We ran r2SCAN on Co3Fe (Pm-3m) and found that its G-modulus is 68 GPa and its modulus of elasticity is 182 GPa. We ran PBE on Cr3KS5 (C2/m) and found that its max. atomic moment is 2.51 Bohr magnetons, its saturation magnetization is 0.00 T and its magnetic energy difference ΔE = E_other − E_FM (lowest-energy other order) is -50 meV per magnetic atom. When LaSe2Tl (P-3m1) is calculated with HSE06, the formation energy from the elements is -1.57 eV per atom. We ran PBE on RbGeBO4 (P31c) and found that its formation energy from the elements is -1.93 eV per atom. When CdO4Y2 (Fd-3m) is calculated with PBE, the theoretical smallest direct gap is 2.44 eV. When Ag2INaS (Fmm2) is calculated with r2SCAN+rVV10, the theoretical VBM–CBM gap is 0.78 eV. When Ba3H4O9Sn2 (C2/m) is calculated with r2SCAN+rVV10, the formation energy from the elements is -2.11 eV per atom. When BaO5Zr2 (Cmmm) is calculated with HSE06, the theoretical VBM–CBM gap is 4.37 eV. We ran r2SCAN on α-BiLi (spin-restricted) and found that its G-modulus is 11 GPa and its modulus of elasticity is 29 GPa. As measured, BCsF4 (barite type, Pnma) has a density of 3.305 g/cm³. When BCsF4 (P6_3mc) is calculated with HSE06, the theoretical smallest direct gap is 9.29 eV, the density ρ is 3.06 g/cm3 and the formation energy ΔE_cp relative to the most competing phases is 18 meV/atom. In the lab, FeSe2Tl (C2/m) shows a band gap of 0.68 eV (electrical conductivity vs temperature). When FeSe2Tl (C2/m) is calculated with PBE, the theoretical VBM–CBM gap is 0.38 eV. Experimentally, TmMn6Ge6 (P6/mmm) has a volume of 14.72 Å³/atom (diffraction). When TmMn6Ge6 (P6/mmm) is calculated with r2SCAN, the cell volume per atom is 14.4 Å3/atom. When Co9Se8 (Fm-3m) is calculated with r2SCAN, the cell volume per atom is 16.6 Å3/atom. When CoSi3Th2 (P6/mmm) is calculated with r2SCAN, the density ρ is 8.51 g/cm3, the formation energy ΔE_cp relative to the most competing phases is -36 meV/atom, the cohesion energy is 5.89 eV per atom and the total DOS at the Fermi energy is 0.30 per eV per atom. When AgCdTe2Tl (I-4m2) is calculated with r2SCAN+rVV10, the density ρ is 7.66 g/cm3, the formation energy ΔE_cp relative to the most competing phases is 38 meV/atom and the cohesion energy is 2.69 eV per atom. We ran r2SCAN on Li2PtSb (F-43m) and found that its cell volume per atom is 15.7 Å3/atom. We ran r2SCAN on Au2RbSe4Ta (P2) and found that its magnetic moment per atom is 0.00 μ_B/atom. When EuCuTeF (P4/nmm) is calculated with r2SCAN, the magnetic moment per atom is 1.75 μ_B/atom. When EuRh3B2 (P6/mmm) is calculated with r2SCAN, the bulk modulus K is 207 GPa. When Cs2Cu2TiTe4 (P42/mcm) is calculated with PBE, the theoretical smallest direct gap is 1.25 eV. When Be2F13Li3V2 (P312) is calculated with r2SCAN (remark: the magnetic order is undecided), the max. atomic moment is 1.52 Bohr magnetons, the saturation magnetization is 0.19 T and the magnetic energy difference ΔE = E_other − E_FM (lowest-energy other order) is 0.0 meV per magnetic atom. Experiment gives CePtSi (I41md) a band gap of 0 eV (a metal, no gap). We ran r2SCAN on CePtSi (Pnma) and found that its theoretical VBM–CBM gap is 0.00 eV. We ran r2SCAN on As4Mn4Th (P2/m) and found that its formation energy from the elements is -0.65 eV per atom. We ran r2SCAN on O3U (Fm-3m) and found that its magnetic moment per atom is 0.00 μ_B/atom. We ran PBE on La2MnO6Pd (P2_1/c) and found that its density ρ is 6.90 g/cm3, its formation energy ΔE_cp relative to the most competing phases is 92 meV/atom, its cohesion energy is 5.77 eV per atom and its total DOS at the Fermi energy is 0.24 per eV per atom. When Y2ZnFeO6 (P21/c) (element: Fe) is calculated with r2SCAN, the span of ⁵⁷Fe chemical isomer shifts among the iron sites is 0.00 mm/s and the iron-57 quadrupolar splitting (QS) is 0.22 mm/s. In experiments on Sn (I41/amd), the density is 7.3 g/cm³ (white tin (β, body-centred tetragonal)) and the cohesive energy is 301.2 kJ/mol (enthalpy of atomisation). When beta-Sn (I41/amd) is calculated with r2SCAN, the density ρ is 7.15 g/cm3, the formation energy ΔE_cp relative to the most competing phases is 126 meV/atom, the cohesion energy is 3.13 eV per atom and the total DOS at the Fermi energy is 0.44 per eV per atom. We ran PBEsol, Reuss's bound at 300 K on B5BeGdTa2 (P6_3/mmc) and found that its B_R (300 K, PBEsol) is 230 GPa. When BaGe4Rh4Sr (P4/mmm) (spin-restricted) is calculated with r2SCAN, the density ρ is 7.60 g/cm3, the cohesion energy is 4.95 eV per atom and the total DOS at the Fermi energy is 0.25 per eV per atom. We ran r2SCANh on NaCl-type BaTe and found that its theoretical VBM–CBM gap is 2.48 eV. We ran r2SCAN+U on NiCoO(AsO4) (C2/c) and found that its density ρ is 5.06 g/cm3. When NaMn2InS4 (P-3m1) is calculated with r2SCAN, the magnetic moment per atom is 0.00 μ_B/atom.